Calculated properties

crystal; space group; theory; remark; result; experiment
europium(II) fluoride; Fm-3m, #225; HSEsol; -; "effective isotropic shear modulus μ 34.5 GPa; Young's modulus (isotropic average) 90.1 GPa; isotropic Poisson's ratio 0.307; elastic stiffness constant C11 128 GPa; elastic stiffness constant C12 52.5 GPa; elastic stiffness constant C13 52.5 GPa"; shear modulus = 30.81 GPa (fluorite, 300 K, Hill average, ultrasonic pulse), Poisson's ratio = 0.294 (fluorite, 300 K, Hill average, ultrasonic pulse), C11 = 107.4 GPa (fluorite, single crystal, 300 K, ultrasonic), C12 = 50.1 GPa (fluorite, single crystal, 77 K, ultrasonic)
hexagonal yttrium indium oxide; P63cm, #185; HSEsol; -; volume 13.6 Å³/atom; volume = 13.86 Å³/atom (diffraction)
spinel LiTi2O4; Fd-3m, #227; vdW-DF2; without LO-TO splitting; ω_max(Γ) 603 cm^-1; LiTi2O4 (Fd-3m): highest zone-centre phonon = 625.4 cm⁻¹ (film, 294 K, polarised Raman scattering)
calcium ferrite-type strontium indate; -; vdW-DF2; -; "lattice parameter a 10.142 Å; unit-cell edge length b 3.378 Å; c-axis length 11.836 Å"; a = 9.809, b = 3.265, c = 11.449 Å (diffraction, on the paper's own axes)
cadmium chromium selenide spinel; -; r²SCAN; -; E_coh 3.44 eV per atom; -
L12 FePd3; -; r²SCAN; -; volume 14.4 Å³/atom; -
PbCl2-type barium iodide; -; r²SCAN; -; "lattice parameter a 8.978 Å; unit-cell edge length b 5.362 Å"; a = 8.922, b = 5.304, c = 10.695 Å (quoted from Brackett et al., on the paper's own axes)
γ′-Ni3Al; Pm-3m; r2SCAN0; -; net spin moment 0.32 μ_B/atom; saturation moment per atom = 0.0575 μB (L12)
half-Heusler ErPdBi; -; LAK; -; "elastic stiffness constant C33 117 GPa; elastic stiffness constant C44 40.5 GPa; elastic stiffness constant C66 40.5 GPa"; -
cubic double perovskite barium zinc tungstate; -; r2SCANh; -; calculated smallest valence-to-conduction band separation at the same k-point 4.39 eV; -
B1 barium selenide; -; PBE0; -; static relative permittivity 12.4; static permittivity = 10.7
Th3P4-type La3Se4; -; BLYP; -; net spin moment 0.00 μ_B/atom; -